Computed values

1. Ca₄SbBiO (I4mm, No. 107): DFT-r2SCAN mean atomic volume 26.1 Å³/atom
2. GeSi3 (P-4m2), +2.4% biaxial strain in the (100) plane: DFT-r2SCAN mean atomic volume 21.5 Å³/atom
3. Al₂Ge₄O₁₁ (P1̄, No. 2): r2SCAN+D3(BJ) mean atomic volume 13.4 Å³/atom
4. MoAlB MAB phase (Cmcm, No. 63), at 15 GPa: DFT-PBEsol mean atomic volume 10.8 Å³/atom [lab value: MoAlB (Cmcm) at ambient pressure: volume = 11.61 Å³/atom (diffraction)]
5. Ta₃As₅ (tantalum arsenide) (Pmmm, No. 47): PET-OMat-S (machine-learned potential) mean atomic volume 17.2 Å³/atom
6. W₄SiGe₅ (Imm2, No. 44): PET-OMAD-S (machine-learned potential) mean atomic volume 19.9 Å³/atom
7. SnHf₂SiO₈ (Immm, No. 71): DFT-PBEsol mean atomic volume 11.1 Å³/atom
8. Co3NiSi8 (C2/m), +1% biaxial strain in the (001) plane: GFN1-xTB (tight binding) mean atomic volume 14.0 Å³/atom
9. anti-La2O3-type Mg₃Sb₂, +1.6% uniaxial strain along [0001]: DFT-PBEsol mean atomic volume 26.1 Å³/atom [lab value: unstrained Mg3Sb2 (P-3m1): volume = 26.18 Å³/atom (diffraction)]
10. Ag₈S (silver sulfide) (Immm, No. 71), started as Immm: MACE-MPA-0 (machine-learned potential) mean atomic volume 20.1 Å³/atom
11. MnFe2Ni3 (C2/m), -3% uniaxial strain along [100]: DFT-PBEsol mean atomic volume 10.5 Å³/atom
12. Al₂PSb (R3m, No. 160): DFT-PBEsol mean atomic volume 24.6 Å³/atom